Computed values

r2SCAN meta-GGA gives hexagonal La5Si3O13 (P63/m) a volume per atom of 14.2 Å^3/atom. r2SCAN+rVV10 gives hexagonal Fe2Ga2S5 (P63/mmc) a volume per atom of 18.8 Å^3/atom. r2SCAN meta-GGA gives a random alloy of Y0.5Sc1.5Si2O7 (C2/m) a volume per atom of 11.8 Å^3/atom. r2SCAN+U gives orthorhombic PrMnO3 (Pnma) a volume per atom of 12.2 Å^3/atom. Measurements on it find a volume of 12.15 Å³/atom (diffraction). r2SCAN meta-GGA gives orthorhombic BaCu2P4 (Fddd) a volume per atom of 18.8 Å^3/atom. r2SCAN+rVV10 gives a random alloy of Cd0.5Zn0.5SnAs2 (I-42d) a volume per atom of 26.4 Å^3/atom. r2SCAN+rVV10 gives CeP2O6F2 (P-3m1) a volume per atom of 13.7 Å^3/atom. r2SCAN meta-GGA predicts that a random solid solution of MgxZn1−xSiP2 (x = 0.75) (I-42d) has a volume per atom of 20.4 Å^3/atom.